{"formula": "beta-NiC₂O₄", "xc": "r²SCAN", "strong-absorption onset (α = 10 μm⁻¹) [eV]": 3.468, "spectral reflectance at 589 nm [%]": 11.60, "refractive index at 589 nm": 2.033, "optical extinction coefficient at a wavelength of 589 nm": 0.000, "refractive index at 193 nm": 1.864, "optical extinction coefficient at a wavelength of 193 nm": 0.867}
{"formula": "H₄GeNI₃", "sg": "R3", "xc": "OFR2", "strong-absorption onset (α = 10 μm⁻¹) [eV]": 2.276, "spectral reflectance at 589 nm [%]": 23.52, "refractive index at 589 nm": 2.851, "optical extinction coefficient at a wavelength of 589 nm": 0.286, "refractive index at 193 nm": 1.930, "optical extinction coefficient at a wavelength of 193 nm": 1.189}
{"formula": "MgGeSe₃", "sg": "Pnma", "xc": "LAK", "strong-absorption onset (α = 10 μm⁻¹) [eV]": 1.047, "spectral reflectance at 589 nm [%]": 37.35, "refractive index at 589 nm": 2.990, "optical extinction coefficient at a wavelength of 589 nm": 1.781, "refractive index at 193 nm": 1.858, "optical extinction coefficient at a wavelength of 193 nm": 1.984}
{"formula": "NiTa₂O₆", "sg": "P4̄2₁m", "xc": "GGA-PBEsol", "strong-absorption onset (α = 10 μm⁻¹) [eV]": 2.296, "spectral reflectance at 589 nm [%]": 22.95, "refractive index at 589 nm": 2.816, "optical extinction coefficient at a wavelength of 589 nm": 0.243, "refractive index at 193 nm": 1.921, "optical extinction coefficient at a wavelength of 193 nm": 1.354}
{"formula": "ordered Sb₂SSe₁.₅Te₀.₅", "sg": "Pm", "xc": "Hartree-Fock", "strong-absorption onset (α = 10 μm⁻¹) [eV]": 4.739, "spectral reflectance at 589 nm [%]": 28.76, "refractive index at 589 nm": 3.313, "optical extinction coefficient at a wavelength of 589 nm": 0.000, "optical extinction coefficient at a wavelength of 193 nm": 3.957}
{"formula": "tetragonal BiOBr", "case": "-3% biaxial strain in the (001) plane", "experiment": "BiOBr (layered BiOBr, P4/nmm): refractive index 2.2 (nanostructure, at 1550 nm, in the basal plane, spectral ellipsometry)", "xc": "evGW0@r2SCAN", "strong-absorption onset (α = 10 μm⁻¹) [eV]": 5.370, "spectral reflectance at 589 nm [%]": 16.39, "refractive index at 589 nm": 2.361, "optical extinction coefficient at a wavelength of 589 nm": 0.000, "refractive index at 193 nm": 3.334, "optical extinction coefficient at a wavelength of 193 nm": 1.657}
{"formula": "Cu₂ZnSiTe₄", "sg": "Aem2", "xc": "HSE", "strong-absorption onset (α = 10 μm⁻¹) [eV]": 1.950, "spectral reflectance at 589 nm [%]": 34.30, "refractive index at 589 nm": 3.695, "optical extinction coefficient at a wavelength of 589 nm": 0.673, "refractive index at 193 nm": 1.913, "optical extinction coefficient at a wavelength of 193 nm": 2.371}
{"formula": "LaAlSe₂", "sg": "Cm", "xc": "r2SCAN0", "strong-absorption onset (α = 10 μm⁻¹) [eV]": 2.554, "spectral reflectance at 589 nm [%]": 31.74, "refractive index at 589 nm": 3.579, "optical extinction coefficient at a wavelength of 589 nm": 0.074, "refractive index at 193 nm": 2.575, "optical extinction coefficient at a wavelength of 193 nm": 2.044}